DFT results

| compound | symmetry | system | experiment | method | theoretical energy band gap [eV] |
|---|---|---|---|---|---|
| PbSnO3 | P4mm | on the lattice of PbTiO3 | unstrained PbSnO3 (Fd-3m): band gap = 2.8 eV (powder, UV-vis diffuse reflectance) | GW (G0W0 from LDA) | 3.56 |
| NbMoCo6 | P-6m2 | -2.25% uniaxial strain along [0001] | - | DFT (PBE) | 0.00 |
| ZrCl4 | P2/c | - | - | DFT-LDA | 3.44 |
| 1T-SnSe2 | P-3m1 | -0.5% biaxial strain in the (0001) plane | unstrained SnSe2 (P-3m1): band gap = 1.02 eV | GW (G0W0 from LDA) | 0.74 |